Computed values

crystal  space group  system  theory  remark  result  observed
MgTa2Zr  P4mm  -  GGA-PBEsol  doubtful  mean Fermi velocity 2.652 10⁵ m/s; Drude plasma energy (along c) 2.620 eV  -
Ba3Ti2O7  Fmm2  -  GGA-PBEsol  -  longest distance from Ba to its first shell of neighbours 2.892 Å  -
Cd3ZnS3Se  Pm  -  HSE  -  lattice constant a 6.721 Å; lattice constant b 4.106 Å; lattice constant c 7.196 Å; density 4.831 g/cm³; mean distance to the nearest neighbour 2.469 Å; β of the conventional cell 90.40 °  -
Ba2ZnSeO6  Fm-3m  +2.4% biaxial strain in the (001) plane  LDA  -  lowest optical phonon at the zone centre (negative if imaginary) 95.76 cm⁻¹  -
SrSiTeO6  P-6c2  -  MACE-MPA-0 (machine-learned potential)  -  elastic constant C44 28.97 GPa; Poisson's ratio (Hill average) 0.298; longitudinal speed of sound in a polycrystal 6.146 km/s; transverse speed of sound in a polycrystal 3.298 km/s; elastic Debye temperature 462.0 K  -
Al3NP2  P3m1  -  GGA-PBEsol  -  shear modulus (Hill average) 47.50 GPa; Young's modulus (Hill average) 123.4 GPa; elastic constant C11 161.9 GPa; elastic constant C12 68.38 GPa; elastic constant C13 59.45 GPa; elastic constant C33 232.0 GPa  -
WNbS2Se2  Amm2  -  BEEF-vdW  -  density of states within about 0.4 eV of the Fermi level 0.486 states/eV per atom  -
HIrSSe  R3m  -  MS-PBEl  -  energy of formation -0.18 eV per atom  -
AgPtSb  F-43m  lattice fixed to that of CuPtSb  rSCAN  -  density of states within about 0.2 eV of the Fermi level 0.394 states/eV per atom; mean Fermi velocity 10.36 10⁵ m/s  -
Mg2AuIn  Fm-3m  -  HSE  doubtful  mean Fermi velocity 14.90 10⁵ m/s  -
LiGaSe2  I-42d  -  PET-OMat-S+D3(BJ) (machine-learned potential)  -  shear modulus (Hill average) 18.98 GPa; Young's modulus (Hill average) 49.34 GPa; elastic constant C11 58.15 GPa; elastic constant C12 29.17 GPa; elastic constant C13 34.84 GPa; elastic constant C33 56.31 GPa  -
KBrCl2  P63/mmc  on the lattice of RbBrCl2  GGA-PBEsol  -  lowest optical phonon at the zone centre (negative if imaginary) 16.84 cm⁻¹; mean electronic relative permittivity 2.449; long-wavelength refractive index (mean over directions) 1.565; birefringence (extraordinary less ordinary index) 0.518  -
PtIrCu2  Fm-3m  -  TM  -  density of states within about 0.2 eV of the Fermi level 1.684 states/eV per atom; mean Fermi velocity 2.413 10⁵ m/s  -
full-Heusler ScPd2Sn  -  -  GGA-PBEsol  -  resistivity at 300 K 55.2 μΩ cm  resistivity = 86.38 μΩ cm (polycrystal, 300 K, ac van der Pauw four-probe)
Fe8Ga2AlZn  P-1  -  HSE  -  calculated band gap 0.00 eV  -
D022 VPd3  -  sheared by +1.5% between the [100] and [001] axes  GGA-PBEsol  -  density of states within about 0.2 eV of the Fermi level 0.834 states/eV per atom; mean Fermi velocity 2.904 10⁵ m/s; spin polarisation near the Fermi level 20.09 %; largest spin moment on one atom 0.334 μB; energy relative to the unstrained cell 1.255 meV/atom; shear stress 1.900 GPa  -